DFT results

## InAl2P2As [P3m1]
LAK results
transverse elastic wave velocity in the polycrystal: 3.565 km s⁻¹
Debye temperature from elastic constants: 411.1 K

## TiZrGe [Cmcm]
r²SCAN results
transverse elastic wave velocity in the polycrystal: 3.286 km s⁻¹
Debye temperature from elastic constants: 412.5 K

## HfZrTi2N4 [Cccm]
MACE-MPA-0 (machine-learned potential) results
transverse elastic wave velocity in the polycrystal: 4.043 km s⁻¹
Debye temperature from elastic constants: 606.2 K

## WVO4 [P2/m]
PBE results
transverse elastic wave velocity in the polycrystal: 3.848 km s⁻¹
Debye temperature from elastic constants: 577.4 K

## Y2InN3 [C2/m]
MACE-MPA-0+D3(BJ) (machine-learned potential) results
transverse elastic wave velocity in the polycrystal: 3.814 km s⁻¹
Debye temperature from elastic constants: 525.4 K

## hexagonal-diamond Ge [P63/mmc]
PET-OMat-S (machine-learned potential) results
transverse elastic wave velocity in the polycrystal: 2.839 km s⁻¹
Debye temperature from elastic constants: 323.4 K
experimental value: Ge (Fd-3m): transverse speed of sound = 3.1 km/s (293 K); Ge (diamond, Fd-3m): Debye temperature = 378 K (0 K)

## SnGe2Si3N8 [Pm]
PBEsol results
transverse elastic wave velocity in the polycrystal: 4.106 km s⁻¹
Debye temperature from elastic constants: 595.9 K

## CuAlTe2 [R-3m]
PBE results
transverse elastic wave velocity in the polycrystal: 2.100 km s⁻¹
Debye temperature from elastic constants: 245.3 K
experimental value: CuAlTe2 (chalcopyrite, I-42d): Debye temperature = 303 K

## rock-salt germanium telluride
PBE results
transverse elastic wave velocity in the polycrystal: 2.602 km s⁻¹
Debye temperature from elastic constants: 284.3 K
experimental value: GeTe (R3m): transverse speed of sound = 1.8 km/s (polycrystal, resonant ultrasound spectroscopy); GeTe (trigonal, distorted NaCl, R3m): Debye temperature = 205 K (calorimetric, three-dimensional Debye fit, 50 K to room temperature)

## AgLiTa2O6 [Cmmm]
PBE results
transverse elastic wave velocity in the polycrystal: 3.454 km s⁻¹
Debye temperature from elastic constants: 497.1 K

## SrBaMg4Sb4 [P2/m]
PBEsol results
transverse elastic wave velocity in the polycrystal: 2.450 km s⁻¹
Debye temperature from elastic constants: 258.2 K

## CoF2 [P42/mnm]
r²SCAN results
transverse elastic wave velocity in the polycrystal: 2.796 km s⁻¹
Debye temperature from elastic constants: 415.1 K
experimental value: transverse speed of sound = 2.922 km/s (rutile, 298 K, isotropic Hill average from single-crystal elastic constants, resonance), Debye temperature = 422.5 K (rutile, 298 K, from elastic constants, from Hill average sound velocities at room temperature, ultrasonic pulse)

## NaLiAl2O4 [C2221]
PBEsol results
transverse elastic wave velocity in the polycrystal: 4.025 km s⁻¹
Debye temperature from elastic constants: 590.4 K

## InGa2N3 [Imm2]
PBE results
transverse elastic wave velocity in the polycrystal: 3.602 km s⁻¹
Debye temperature from elastic constants: 506.7 K

## Si [Ia-3]
PBEsol results
transverse elastic wave velocity in the polycrystal: 4.836 km s⁻¹
Debye temperature from elastic constants: 608.0 K
experimental value: Debye temperature = 517 K (polycrystal, calorimetric, low-temperature heat capacity); Si (cubic, Fd-3m): transverse speed of sound = 5.3 km/s

## Mg3Hg3Zn2Se8 [Cmm2]
PBEsol results
transverse elastic wave velocity in the polycrystal: 1.731 km s⁻¹
Debye temperature from elastic constants: 195.4 K

## GaBAsSb [R3m]
PBE results
transverse elastic wave velocity in the polycrystal: 3.184 km s⁻¹
Debye temperature from elastic constants: 378.9 K

## AgCd2CCl [Imma], Ima2 order
PET-OMAD-S (machine-learned potential) results
transverse elastic wave velocity in the polycrystal: 1.948 km s⁻¹
Debye temperature from elastic constants: 249.7 K

## GeSiO4 [Cmmm]
r²SCAN results
transverse elastic wave velocity in the polycrystal: 5.851 km s⁻¹
Debye temperature from elastic constants: 944.7 K

## CdGeAs2 [Aem2]
PET-OMAD-S (machine-learned potential) results
transverse elastic wave velocity in the polycrystal: 2.065 km s⁻¹
Debye temperature from elastic constants: 234.8 K
experimental value: CdGeAs2 (chalcopyrite, I-42d): Debye temperature = 257 K (4.2 K, from elastic constants)

## rock-salt indium nitride
LDA results
transverse elastic wave velocity in the polycrystal: 3.568 km s⁻¹
Debye temperature from elastic constants: 509.9 K
experimental value: InN (P63mc): Debye temperature = 660 K (298 K)

## Ga3PAsSb [Imm2]
PBEsol results
transverse elastic wave velocity in the polycrystal: 2.800 km s⁻¹
Debye temperature from elastic constants: 322.7 K

## K2Li2GeSe4 [Fddd]
PBE results
transverse elastic wave velocity in the polycrystal: 1.735 km s⁻¹
Debye temperature from elastic constants: 191.7 K

## alpha-MoSi2 [I4/mmm]
r²SCAN results
transverse elastic wave velocity in the polycrystal: 5.578 km s⁻¹
Debye temperature from elastic constants: 768.8 K
experimental value: Debye temperature = 759 K (single crystal, from elastic constants, from pulse-echo elastic constants at room temperature)

## SnSi5C6 [R3]
GFN1-xTB (tight binding) results
transverse elastic wave velocity in the polycrystal: 5.485 km s⁻¹
Debye temperature from elastic constants: 800.8 K

## ScGa2Al2N5 [P-1]
PET-OMat-S+D3(BJ) (machine-learned potential) results
transverse elastic wave velocity in the polycrystal: 5.183 km s⁻¹
Debye temperature from elastic constants: 810.2 K

## ZrW [Cmmm], on the lattice of ZrTa
r²SCAN results
transverse elastic wave velocity in the polycrystal: 1.866 km s⁻¹
Debye temperature from elastic constants: 229.9 K

## layered hexagonal aluminum nitride, started as P63/mmc
r²SCAN results
transverse elastic wave velocity in the polycrystal: 6.181 km s⁻¹
Debye temperature from elastic constants: 955.8 K
experimental value: AlN (wurtzite, P63mc): transverse speed of sound = 6333 m/s, Debye temperature = 1150 K

## MgZnO2 [P3m1]
PBEsol results
transverse elastic wave velocity in the polycrystal: 3.183 km s⁻¹
Debye temperature from elastic constants: 467.4 K

## wurtzite lithium bromide
PBE+D3(BJ) results
transverse elastic wave velocity in the polycrystal: 1.373 km s⁻¹
Debye temperature from elastic constants: 158.9 K
experimental value: LiBr (Fm-3m): Debye temperature = 248 K (from elastic constants); LiBr (rock salt, Fm-3m): transverse speed of sound = 2.059 km/s (300 K, Hill average of single-crystal elastic constants, ultrasonic pulse)

## Pb2SSe [Fd-3m]
PET-OMAD-S (machine-learned potential) results
transverse elastic wave velocity in the polycrystal: 1.742 km s⁻¹
Debye temperature from elastic constants: 192.8 K

## SnGeS2 [Cm]
revPBE results
transverse elastic wave velocity in the polycrystal: 2.058 km s⁻¹
Debye temperature from elastic constants: 234.0 K